Computed values

MoTi2SiC4 in P3m1, No. 156 / DFT-PBEsol / average DOS within approximately ±0.2 eV of the Fermi level 0.317 states/eV per atom / Voigt–Reuss–Hill shear modulus 55.56 GPa / Hill Young's modulus E_H 152.3 GPa / elastic stiffness coefficient c11 285.2 GPa / elastic stiffness coefficient c12 158.9 GPa / elastic stiffness coefficient c13 147.4 GPa
CuAl3 intermetallic in Pm-3n, No. 223 / rVV10 / average DOS within approximately ±0.2 eV of the Fermi level 0.398 states/eV per atom
La2PTe in P4/mmm, No. 123, lattice parameters set to La2AsTe values / DFT-HSE06 / average DOS within approximately ±0.2 eV of the Fermi level 0.303 states/eV per atom / avg. Fermi velocity v_F 8.275 10⁵ m/s
Co3PtNi2 intermetallic in P3m1, No. 156 / LAK / average DOS within approximately ±0.2 eV of the Fermi level 0.819 states/eV per atom / near-E_F spin polarization -68.98 % / largest single-site spin moment (m_max) 2.031 Bohr magnetons
Mg2NiIr in Fm-3m / SCAN+rVV10 / average DOS within approximately ±0.2 eV of the Fermi level 0.375 states/eV per atom / avg. Fermi velocity v_F 7.084 10⁵ m/s
NiPt intermetallic in P4/mmm, No. 123, lattice parameters set to RuPt values / v2-sregTM / average DOS within approximately ±0.2 eV of the Fermi level 1.273 states/eV per atom / avg. Fermi velocity v_F 3.469 10⁵ m/s / near-E_F spin polarization -67.05 % / largest single-site spin moment (m_max) 0.899 Bohr magnetons [experiment: unstrained Ni0.5Pt0.5 (alloy, Fm-3m): ordered moment = 0.28 μB (for Ni, magnetic diffuse neutron scattering)]
Hf3Ga5 intermetallic in Pmmm, No. 47 / DFT-PBEsol / average DOS within approximately ±0.2 eV of the Fermi level 0.465 states/eV per atom / Voigt–Reuss–Hill shear modulus 66.36 GPa / Hill Young's modulus E_H 167.2 GPa / isotropic Poisson ratio (VRH) 0.260 / polycrystalline longitudinal sound velocity 4.378 km/s / v_t (polycrystal) 2.494 km/s
TiB3 in C2/m / HSE03+SOC / average DOS within approximately ±0.2 eV of the Fermi level 0.164 states/eV per atom
rock-salt InAs in Fm-3m, No. 225, -2% isotropic strain within the (001) plane / DFT-PBEsol / average DOS within approximately ±0.2 eV of the Fermi level 0.540 states/eV per atom / avg. Fermi velocity v_F 8.551 10⁵ m/s / strain energy per atom 11.31 meV/atom / average in-plane normal stress (+ tensile, − compressive) -4.124 GPa
titanium tantalum silicide Ti3Ta3Si4 in Amm2, No. 38 / AM05 / average DOS within approximately ±0.2 eV of the Fermi level 0.333 states/eV per atom
In3BN2P2 in P-4m2, No. 115 / DFT-PBEsol / average DOS within approximately ±0.2 eV of the Fermi level 0.124 states/eV per atom
Pb2GeSn in P3m1 / DFT-PBEsol / average DOS within approximately ±0.2 eV of the Fermi level 0.198 states/eV per atom